Computed values

Q: What does DFT (r2SCAN) give for GaTi3N2(10-12) surface [P6_3/mmc, No. 194]?
A: The surface energy is 2.0 J/m^2.

Task: estimate the DFT (r2SCAN) result for HgBeSe2 [I-42d, No. 122] (temperature: 300).
Answer: c-axis lattice thermal conductivity at room temperature from the Boltzmann transport equation with r2SCAN 1.43 W/(m K)

Q: What does DFT (r2SCAN) give for Nd6TaO12 [P-1, No. 2]?
A: The heat of formation is -3.5 eV atom⁻¹.

Task: estimate the r2SCANh result for Ba3V4O13 [C2/c, No. 15].
Answer: static dielectric constant κ 10
As measured, it has a static permittivity of 9.6 (polycrystal, microwave dielectric measurement).

Task: estimate the r2SCANh result for LaCrSbO6 [Cc].
Answer: site magnetic moment (max.) 1.67 μB, volume magnetization μ0M 0.00 T and energy of the lowest non-ferromagnetic order relative to the ferromagnetic state -2 meV per magnetic atom

Q: What does full matrix elements in PBEsol, on HSE06's bands give for LiTlCdSe3 [Cm, No. 8]?
A: The electron mobility μe (full matrix elements) is 530 cm² V⁻¹ s⁻¹.

Task: estimate the hybrid DFT (HSE06) result for BaSi6ON8 [Imm2].
Answer: total magnetic moment per atom 0.0 μB per atom

Q: What does r2SCAN+rVV10 give for indium(III) arsenide [Pnnm, No. 58]?
A: The computed smallest direct gap is 0.50 eV.
Experiment gives InAs (F-43m) a band gap of 0.35 eV (bulk).

Q: What does DFT (r2SCAN) give for HfSiSe [P4/nmm]?
A: The total magnetic moment per atom is 0.0 μB per atom.

Task: estimate the hybrid DFT (HSE06) result for BaZn2O3 [Immm, No. 71].
Answer: computed smallest direct gap 3.72 eV

Q: What does DFT (r2SCAN) give for PaRhAl5(112) surface [P4/mmm, No. 123]?
A: The surface energy is 1.6 J/m^2.

Q: What does DFT (r2SCAN) give for Nb6Mo5Ru [Immm, No. 71]?
A: The heat of formation is -0.2 eV atom⁻¹.